We ran r²SCAN+D3(BJ) on WS2 in P-6m2 (-0.75% (0001) biaxial strain) and found that its V/N is 18 A^3/atom. Experiment gives unstrained WS2 (R3m) a volume of 17.74 Å³/atom (diffraction). When Hf2WPt in P4/mmm is calculated with PET-OMAD-S (machine-learned potential), the lowest ω_opt(Γ) (< 0 if imaginary) is 93.58 cm^-1. When Pd3In in Pm-3m is calculated with WC, the electronic DOS in a window of about ±0.2 eV centered on the Fermi energy is 0.789 states/eV per atom, the mean Fermi velocity ⟨vF⟩ is 3.555 10⁵ m/s, the G_VRH is 46.03 GPa, the Hill Young's modulus EH is 126.6 GPa, the single-crystal elastic constant C11 is 196.9 GPa and the single-crystal elastic constant C12 is 154.2 GPa. When Ti4Ru6Bi2SbAs in Cm (-3% (001) biaxial strain) is calculated with PBEsol, the V/N is 16 A^3/atom. We ran r²SCAN+D3(BJ) on InAs in Fm-3m (using the InSb cell parameters) and found that its electronic DOS in a window of about ±0.2 eV centered on the Fermi energy is 0.728 states/eV per atom and its mean Fermi velocity ⟨vF⟩ is 7.006 10⁵ m/s. We ran rMS-RPBEl on Ba3OsSb2O6 in P-3m1 (remark: doubtful: it includes the strain energy of another functional's geometry) and found that its formation energy from the elements is -1.4 eV per atom. When gamma-MoC in P-6m2 is calculated with MACE-MPA-0 (machine-learned potential), the G_VRH is 146.3 GPa, the Hill Young's modulus EH is 387.4 GPa, the single-crystal elastic constant C11 is 548.4 GPa, the single-crystal elastic constant C12 is 225.7 GPa, the single-crystal elastic constant C13 is 258.2 GPa and the single-crystal elastic constant C33 is 758.3 GPa. We ran PBEsol on V5Ga4 in I4/mmm (+1.5% biaxial strain in the (001) plane) and found that its electronic DOS in a window of about ±0.2 eV centered on the Fermi energy is 0.542 states/eV per atom, its strain energy is 3.307 meV per atom and its direction-averaged in-plane stress σip (positive for tension) is 2.645 GPa. We ran HSE06 on Ag3Zn8 in C2/m and found that its electronic DOS in a window of about ±0.4 eV centered on the Fermi energy is 0.216 states/eV per atom. When La2AgAs2O in C2/m (using the La2AgP2O cell parameters) is calculated with HSE06, the calculated lowest direct bandgap is 0.608 eV. We ran PBEsol on MoSbF6 in P-3 (remark: not the ground state; doubtful: the cells may be in different spin or electronic states, so their differences needn't come from the stated change) and found that its conduction-band effective mass is 5.99 m_0. We ran PET-MAD-S 1.6 (machine-learned potential) on CdZn3S2Te2 in R3m (remark: without LO-TO splitting) and found that its maximum zone-center phonon frequency (no LO-TO splitting) is 321 cm^-1. We ran LDA on C4Cl3CoO4Si in R3 (at 4.5 GPa) (remark: doubtful) and found that its hole effective mass (harmonic mean over directions) is 5.982 m_0. We ran r²SCAN on Sr2MgGa2As4 in C2/m (+4.5% shear, axes [100] and [010]) and found that its electronic DOS in a window of about ±0.2 eV centered on the Fermi energy is 0.076 states/eV per atom, its strain energy is 3.496 meV per atom and its tangential stress is 1.045 GPa. We ran r²SCAN on Co8Ga in I4/mmm and found that its magnetization M is 1.5 μB/atom. When CsLuS2 in R-3m is calculated with PBEsol, the length of lattice vector a is 3.951 Å, the unit-cell edge length c is 23.72 Å, the mass density is 5.779 g/cm³ and the avg. NN distance rNN is 2.870 Å. Experimentally, it has a = 3.98, c = 23.91 Å. We ran LDA on Ta8Ru3Zn in P4/mmm and found that its electronic DOS in a window of about ±0.4 eV centered on the Fermi energy is 0.763 states/eV per atom. We ran LDA on B1 SrO and found that its νH is 0.245, its polycrystalline P-wave velocity is 5.990 km/s, its shear sound speed (polycrystalline) is 3.480 km/s and its elastic Debye temperature θD is 452.9 K. As measured, it has a Poisson's ratio of 0.21 (cubic, polycrystal, 293 K), a longitudinal speed of sound of 5.674 km/s (rock salt, single crystal, 300 K, Hill average from single-crystal constants, ultrasonic pulse), a transverse speed of sound of 3.423 km/s (rock salt, single crystal, 298 K, Hill average from single-crystal constants, ultrasonic pulse) and a Debye temperature of 446 K (rock salt, calorimetric, from very high temperature heat capacity). When Na2ScRuO6 in P4/mmm (P4/mmm site ordering, fraction of unlike pairs = 67%) is calculated with r²SCAN, the V/N is 12 A^3/atom. We ran r²SCAN+D3(BJ) on EuOI in P4/nmm and found that its magnetization M is 2.0 μB/atom. When Cu2ZnGeTe4 in I-42m (+1% (110) biaxial strain) is calculated with N12, the strain energy is 1.321 meV per atom and the direction-averaged in-plane stress σip (positive for tension) is 0.929 GPa. When PbHOBr in P6_3mc is calculated with r²SCAN, the conduction-band effective mass is 0.47 m_0. We ran optPBE-vdW on PdTa2Se6 in C2/m and found that its electronic DOS in a window of about ±0.2 eV centered on the Fermi energy is 0.508 states/eV per atom. We ran PBEsol on LiRhSi2O6 in R3 and found that its calculated lowest direct bandgap is 2.408 eV.